First-principles data

At the HSE06@PBE level, the (010) face of monoclinic Ge2N2O (Cc) (10.8-Å-thick slab) shows a theoretical minimum direct energy gap of 3.290 eV.

At the HSE06@PBE level, the (010) face of monoclinic In4AlP3As2 (Cm) (6.2-Å-thick slab) shows a theoretical minimum direct energy gap of 1.288 eV.

At the HSE06@PBE level, the (110) face of cubic zinc(II) sulfide (11.6-Å-thick slab) shows a theoretical minimum direct energy gap of 3.530 eV. Measurements on ZnS (sphalerite, F-43m) find a band gap of 3.8 eV (p-type).

At the PBE+D3 level, the (100) face of tetragonal Bi2O2S (bismuth oxysulphide) (I4/mmm) (7.6-Å-thick slab) shows a theoretical minimum direct energy gap of 1.676 eV.

At the hybrid DFT (HSE06) level, HfZrSe4 (C2/m) (remark: doubtful: the step to a band edge, which was taken from another method's bands, may not hold here) shows a theoretical minimum direct energy gap of 0.774 eV.

At the DFT-PBEsol level, a thin film exposing the (0001) face of SiO2 (silicon dioxide) (ca. 9 Å thick, outermost oxygen exchanged for selenium) shows a theoretical minimum direct energy gap of 2.377 eV.

At the hybrid DFT (HSE06) level, the (110) surface of rock-salt SnSe (Fm-3m) (12.6 Å film) shows a theoretical minimum direct energy gap of 1.045 eV. Measurements on bulk SnSe (Pnma) find a smallest direct gap of 1.3 eV.

According to HSE06@PBE, an ultrathin sheet of hexagonal BN (boron nitride) (P-6m2) (4-layer slab) has a theoretical minimum direct energy gap of 5.839 eV. In experiments on BN (hexagonal (h-BN), P63/mmc), the smallest direct gap is 6.4 eV (film, 300 K, photocurrent spectroscopy).

At the PW91 level, the (100) face of orthorhombic In2AlAs2Sb (Imm2) (8.5-Å-thick slab) shows a theoretical minimum direct energy gap of 0.945 eV.

At the HSE06@PBE level, monoclinic Ba2LaNbO6 (C2/m) shows a theoretical minimum direct energy gap of 5.071 eV.

At the DFT (LDA) level, the (100) face of orthorhombic NaBiS2 (sodium bismuth disulfide) (Fdd2) (10.2-Å-thick slab) shows a theoretical minimum direct energy gap of 0.879 eV. When NaBiS2 (alloy, Fm-3m) is measured, the band gap is 1.4 eV (nanostructure, optical absorption).

According to HSE06@PBE, the (10-10) face of wurtzite zinc(II) selenide (P63mc) (6.9-Å-thick slab) has a theoretical minimum direct energy gap of 2.900 eV. In the lab, bulk ZnSe (wurtzite, P63mc) shows a band gap of 2.8 eV (300 K, direct).

According to hybrid DFT (HSE06), the (11-20) face of trigonal PbSiC2 (P3m1) (6.8-Å-thick slab) (remark: doubtful: the step to a band edge, which was taken from another method's bands, may not hold here) has a theoretical minimum direct energy gap of 0.820 eV.

At the DFT (r2SCAN) level, the (11-20) face of trigonal MgZnO2 (P3m1) (6.5-Å-thick slab) shows a theoretical minimum direct energy gap of 2.569 eV. Experimentally, MgZnO2 (alloy, P63mc) has a band gap of 4.5 eV (film).

At the DFT-PBE level, orthorhombic TaVO5 (Pmn21) shows a theoretical minimum direct energy gap of 1.874 eV.

According to DFT-PBEsol, the (11-20) face of rhombohedral BAlAsBi (R3m) (7.9-Å-thick slab) has a theoretical minimum direct energy gap of 0.736 eV.

At the HSE06@PBE level, the (001) face of monoclinic GaAlO3 (C2/m) (16.5-Å-thick slab) shows a theoretical minimum direct energy gap of 3.563 eV. Experimentally, GaAlO3 (alloy, R-3c) has a band gap of 6.45 eV (film, XPS energy-loss onset).

At the rSCAN level, the (110) surface of LaSO (Cmce) (13.4 Å film) shows a theoretical minimum direct energy gap of 2.137 eV.

According to DFT (r2SCAN), NaNbO3 (R3c) has a theoretical minimum direct energy gap of 3.327 eV. When NaNbO3 (Pbcm) is measured, the smallest direct gap is 4.45 eV (295 K, spectroscopic ellipsometry).

According to HSE06@PBE, trigonal GaAlN2 (P3m1) has a theoretical minimum direct energy gap of 3.987 eV.

According to HSE06@PBE, the (100) face of tetragonal Li2CaGeO4 (lithium calcium germanate) (I-42m) (7.7-Å-thick slab) has a theoretical minimum direct energy gap of 5.172 eV.

At the DFT (r2SCAN) level, the (11-20) face of trigonal AuAlTe2 (P3m1) (6.6-Å-thick slab) shows a theoretical minimum direct energy gap of 0.587 eV.

According to HSE06@PBE, the (010) face of monoclinic Li3Al2GaO6 (C2/m) (4.3-Å-thick slab) has a theoretical minimum direct energy gap of 4.052 eV.

According to PBE+D3(BJ), an ultrathin sheet of rhombohedral BiSbTe3 (R3m) (2-layer slab) has a theoretical minimum direct energy gap of 0.484 eV.

According to vdW-DF, an ultrathin sheet of rhombohedral BiNbC2 (R3m) (1L) has a theoretical minimum direct energy gap of 1.755 eV.

According to r2SCAN+D3(BJ), an ultrathin sheet of orthorhombic W2SSe3 (Pmn21) (2-layer slab) has a theoretical minimum direct energy gap of 1.454 eV.

At the r2SCAN+D3(BJ) level, a sheet of SnSSe (C2/m) (3 layers) shows a theoretical minimum direct energy gap of 1.315 eV.

At the r2SCAN+rVV10 level, an ultrathin sheet of monoclinic BiSb5Se3Te6 (Cm) (1L) shows a theoretical minimum direct energy gap of 1.065 eV.

According to DFT (r2SCAN), the (11-20) surface of wurtzite MgTe (P63mc) (11.4 Å film) has a theoretical minimum direct energy gap of 3.306 eV. As measured, bulk MgTe (β, wurtzite, P63mc) has a band gap of 3.49 eV (direct).

According to HSEsol, the (100) face of rutile titania (P42/mnm) (6.9-Å-thick slab) has a theoretical minimum direct energy gap of 3.707 eV. In experiments on bulk TiO2 (rutile, P42/mnm), the smallest direct gap is 3.2 eV.

According to DFT-PBEsol, the (010) face of orthorhombic CdZnF4 (Cmmm) (14.0-Å-thick slab) has a theoretical minimum direct energy gap of 2.675 eV.

According to DFT-PBE, the (010) surface of CuTe2Br (P21/c) (12.0 Å film) has a theoretical minimum direct energy gap of 0.251 eV. When bulk CuTe2Br (P21/c) is measured, the optical gap is 1.2 eV (single crystal, 298 K, spectral reflectance).